DD-r²SCANH gives Bi2Ge3O9 (P63/m) a calculated width of the largest electronic gap close to EF of 5.624 eV and a calculated energy gap between occupied and unoccupied states of 5.624 eV.

r²SCAN gives LiBa2ReN4 (P21/m) a calculated width of the largest electronic gap close to EF of 2.189 eV and a calculated energy gap between occupied and unoccupied states of 2.189 eV.

DFT-LDA gives a mercury-on-indium substitution (Hg(In)) in LiInPb2O6 (R3) (site fraction 1/4) (remark: doubtful: a missing or small moment may come from starting with too little spin, or none) a calculated width of the largest electronic gap close to EF of 0.366 eV.

HSE predicts that ordered In0.2Al0.8P (I-4) has a calculated width of the largest electronic gap close to EF of 2.355 eV and a calculated energy gap between occupied and unoccupied states of 2.355 eV.

HSE gives an iodine-on-chlorine substitution (I(Cl)) (10-fold site) in ordered Ba0.5Sr0.5Cl2 (R-3m) (site fraction 1/16) a calculated width of the largest electronic gap close to EF of 5.957 eV and a calculated energy gap between occupied and unoccupied states of 5.957 eV.

HSE gives a phosphorus-on-tellurium substitution (P(Te)) (site 3 of 4) in MgCd4SeTe4 (Cm) (site fraction 1/12) a calculated width of the largest electronic gap close to EF of 1.632 eV and a calculated energy gap between occupied and unoccupied states of 0.000 eV.

HSE gives SrI2-type EuI2 a calculated width of the largest electronic gap close to EF of 3.378 eV, a calculated energy gap between occupied and unoccupied states of 3.378 eV and a max. atomic spin moment ms of 6.983 μB.

r²SCAN gives a freestanding sheet of Ca2PbBr6 a calculated width of the largest electronic gap close to EF of 4.092 eV and a calculated energy gap between occupied and unoccupied states of 4.092 eV.

DD-r²SCANH predicts that a neutral aluminum antisite on the boron site (Al(B)) (site 2 of 2) in AlB4N5 (Imm2) (50-atom supercell) has a calculated width of the largest electronic gap close to EF of 5.532 eV and a calculated energy gap between occupied and unoccupied states of 5.532 eV.

r²SCAN0 gives CdZn3Se2Te2 (Amm2) a calculated width of the largest electronic gap close to EF of 2.470 eV and a calculated energy gap between occupied and unoccupied states of 2.470 eV.

HISS predicts that a silicon-on-sulfur substitution (Si(S)) in zinc-blende BeS (F-43m) (site fraction 1/27) has a calculated width of the largest electronic gap close to EF of 1.560 eV, a calculated energy gap between occupied and unoccupied states of 0.000 eV, a total magnetic moment per cell of 2 μB and a max. atomic spin moment ms of 0.542 μB. Measurements on undoped BeS (F-43m) find a band gap of 5.5 eV.

vdW-DF predicts that an arsenic-on-nitrogen substitution (As(N)) (site 1 of 4) in Ga2Al5N7 (Imm2) (dopant: As, 7.14%) has a calculated width of the largest electronic gap close to EF of 1.731 eV and a calculated energy gap between occupied and unoccupied states of 1.731 eV.

LC-ωPBE predicts that Si has a calculated width of the largest electronic gap close to EF of 5.326 eV and a calculated energy gap between occupied and unoccupied states of 5.326 eV. When it is measured, the band gap is 1.11 eV (300 K).

HSE06+D3(BJ) predicts that PdSnS4 (C2/m) has a calculated width of the largest electronic gap close to EF of 1.114 eV and a calculated energy gap between occupied and unoccupied states of 1.114 eV.

HSE gives Cr substituting for Fe in Li2FeBr4 (Cmmm) (1 in 4) (remark: doubtful: two programs disagree under PBEsol) a calculated width of the largest electronic gap close to EF of 2.848 eV.

DFT-LDA predicts that Ga3AlTeSe3 (P3m1) has a calculated width of the largest electronic gap close to EF of 0.438 eV and a calculated energy gap between occupied and unoccupied states of 0.438 eV.

SCAN+rVV10 gives Mg3GaAlN4 (Cc) a calculated width of the largest electronic gap close to EF of 2.596 eV and a calculated energy gap between occupied and unoccupied states of 2.596 eV.

PBE0+SOC gives a neutral antimony antisite on the indium site (Sb(In)) (site 4 of 5) in ordered InP0.8Sb0.2 (Cm) (30-atom supercell) a calculated width of the largest electronic gap close to EF of 1.043 eV and a calculated energy gap between occupied and unoccupied states of 1.043 eV.

AK13 predicts that a niobium-on-nickel substitution (Nb(Ni)) in NiO (R-3m) (site fraction 1/26) has a calculated width of the largest electronic gap close to EF of 1.984 eV and a calculated energy gap between occupied and unoccupied states of 0.000 eV. Measurements on undoped NiO (R-3m) find a band gap of 4.0 eV (powder, O K-edge x-ray emission and absorption).

AM05 predicts that InAlSb2 (P-4m2) has a calculated width of the largest electronic gap close to EF of 0.409 eV and a calculated energy gap between occupied and unoccupied states of 0.409 eV.

HISS predicts that CuCoNiO4 (Imma) (remark: doubtful: a missing or small moment may come from starting with too little spin, or none) has a calculated width of the largest electronic gap close to EF of 0.926 eV and a calculated energy gap between occupied and unoccupied states of 0.926 eV.

HSE gives a neutral beryllium antisite on the zinc site (Be(Zn)) (site 2 of 3) in Be2Zn3Se5 (R3m) (40-atom supercell) a calculated width of the largest electronic gap close to EF of 3.057 eV and a calculated energy gap between occupied and unoccupied states of 3.057 eV.

r²SCAN gives S substituting for Te in Cd2SeTe (I-42d) (1 in 8) (remark: doubtful) a calculated width of the largest electronic gap close to EF of 1.028 eV.

r²SCAN gives a neutral O vacancy (site 2 of 3) in Sr3La4O9 (R3) (32-atom cell) a calculated width of the largest electronic gap close to EF of 2.136 eV and a calculated energy gap between occupied and unoccupied states of 0.463 eV.

HSE gives a sulfur-on-arsenic substitution (S(As)) (site 2 of 3) in ordered In0.2Ga0.8As (I-4m2) (site fraction 1/15) a calculated width of the largest electronic gap close to EF of 0.793 eV and a calculated energy gap between occupied and unoccupied states of 0.000 eV. Measurements on In0.2Ga0.8As (alloy, F-43m) find a band gap of 1.13 eV (film, 300 K, direct; epitaxial single crystal on (100) GaAs, n = 1e17-1e18 cm-3, electroreflectance).

HSE gives Te substituting for W (site 1 of 2) in Sr3WO6 (R-3) (1 in 4) a calculated width of the largest electronic gap close to EF of 4.764 eV and a calculated energy gap between occupied and unoccupied states of 4.764 eV.

DD-r²SCANH gives a neutral iodine antisite on the germanium site (I(Ge)) in RbGeBr2I (P21/m) (30-atom supercell) (remark: doubtful) a calculated width of the largest electronic gap close to EF of 2.111 eV.

HSE predicts that Sn substituting for Al in Al2SiS (I-42d) (1 in 32) has a calculated width of the largest electronic gap close to EF of 1.246 eV and a calculated energy gap between occupied and unoccupied states of 0.000 eV.

AK13 gives a neutral missing tellurium atom (v(Te)) (site 2 of 7) in Cd3Zn4Te7 (P1) (42-atom supercell) a calculated width of the largest electronic gap close to EF of 2.023 eV and a calculated energy gap between occupied and unoccupied states of 2.023 eV.

GW (G0W0 from r²SCAN) gives smirnite (Bi2TeO5) a calculated width of the largest electronic gap close to EF of 3.294 eV and a calculated energy gap between occupied and unoccupied states of 3.294 eV. When it is measured, the band gap is 3.21 eV.

r²SCAN gives ordered Ga0.4Al0.6P (I-4m2) a calculated width of the largest electronic gap close to EF of 1.906 eV and a calculated energy gap between occupied and unoccupied states of 1.906 eV.

DD-r²SCANH gives LN-type ZnTiO3 a calculated width of the largest electronic gap close to EF of 5.050 eV and a calculated energy gap between occupied and unoccupied states of 5.050 eV. In the lab, ZnTiO3 (R-3) shows a band gap of 3.1 eV.